HoAl3(BO3)4 (R32): calculated and measured properties

### Volume
| source | value | notes |
|---|---|---|
| r2SCAN | 8.95 Å³/atom | calculated |
| PBE | 9.22 Å³/atom | calculated |
| HSE06 | 8.94 Å³/atom | calculated |
| experiment | 9.00 Å³/atom | 100 K, diffraction |